ordered Ba0.5Sr0.5Ga [P2/m], P-1 atomic arrangement with 56% mixed pairs by DFT-r2SCAN (remark: doubtful: the cells may differ in a second way, such as a distortion that only some of them made, so their differences needn't come from the stated change) => mean atomic volume 36.9 Å³ per atom
RuPt2AgCu4 [R-3m] by DFT-r2SCAN => average DOS within approximately ±0.2 eV of the Fermi level 0.502 states/eV per atom, spin polarization near the Fermi level -57.82 %, largest single-site spin moment (m_max) 1.769 μ_B
SrNi2O3 [Cmmm] by BEEF-vdW => theoretical VBM–CBM gap 0.00 eV
GeHF3 [P63], pressure: 8 GPa by TASK => theoretical smallest valence-to-conduction band gap at the same k-point 8.742 eV
In2Cu3SnSb3 [Cm], +1.5% strain applied along the [010] axis by DFT-r2SCAN (remark: doubtful) => average DOS within approximately ±0.2 eV of the Fermi level 0.433 states/eV per atom
ThRhAs [P-42m] by DFT-PBEsol => reflectance R at λ = 589 nm 50.22 %, index of refraction at 589 nm 3.949, k (589 nm) 2.690, index of refraction at 193 nm 1.410, k (193 nm) 2.619
Co5Zn3 [Cmmm] by DFT-PBEsol => mean atomic volume 11.3 Å³ per atom
Ba2BiNbO6 [C2/m] by WC => conduction-band effective mass 0.46 m0
In7GaSe4S4 [P3m1], +1.5% strain applied along the [0001] axis by r2SCAN+D3(BJ) => theoretical smallest valence-to-conduction band gap at the same k-point 1.072 eV
Sc2Ir3Sn2 [R3m] by DFT-HSE06 => theoretical VBM–CBM gap 0.00 eV
MnPdNi [C2/m], pressure: 5 GPa by PBEsol+DMFT => largest screened d-shell local moment in the paramagnetic phase 3.766 μ_B, largest instantaneous d-electron local moment 3.883 μ_B
LaC2 [Fm-3m], lattice parameters set to LaN2 values by HSEsol => theoretical VBM–CBM gap 0.00 eV [experiment: unstrained LaC2 (I4/mmm): band gap 0 eV (a metal, no gap)]
Hg4P6N12O [I-43m] by PET-OMat-S (machine-learned potential) (remark: without LO-TO splitting) => top zone-centre optical mode 1108 1/cm
V2MoWS8 [Pmm2] by HSE06+D3(BJ) (remark: doubtful: it includes the strain energy of another functional's geometry) => formation energy -1.02 eV/atom
ZnO [R3m], -2% biaxial strain in the (10-10) plane by DFT-r2SCAN => hole effective mass m_h* harmonically averaged over directions 0.567 m0, elastic strain energy 5.541 meV/atom, average in-plane stress (tensile positive) -3.703 GPa [experiment: unstrained ZnO (P63mc): hole mass 0.59 m_e (overall value)]
ZrSi [Cmmm], lattice parameters set to TiSi values by DFT-r2SCAN => mean nearest-neighbour (NN) spacing 2.630 Å, avg. NN distance at the Zr site (12 neighbors) 2.740 Å
BaCoNi3O8 [R-3m], lattice parameters set to CaCoNi3O8 values by WC => net magnetization 0.07 μB per atom
MnFe2PdNi2 [Pmmm], pressure: 4.5 GPa by BEEF-vdW => net magnetization 0.00 μB per atom
Ta4AlW5 [P4/mmm] by DFT (LDA) => average DOS within approximately ±0.2 eV of the Fermi level 0.709 states/eV per atom
W3Se3S2Te [Cm] by rev-vdW-DF2 => formation energy -0.59 eV/atom
TiNb6In [Amm2], at 4.5 GPa by DFT-r2SCAN => average DOS within approximately ±0.2 eV of the Fermi level 0.879 states/eV per atom
HfIrSi [Pnma] by MACE-MPA-0 (machine-learned potential) => formation energy -1.11 eV/atom
CdCr2Si2O8 [P-3c1] by PBE+U => largest single-site spin moment (m_max) 2.880 μ_B
TiRe3S4Se4 [P3m1] by MACE-MPA-0 (machine-learned potential) (remark: doubtful: it includes the strain energy of another functional's geometry) => formation energy -0.41 eV/atom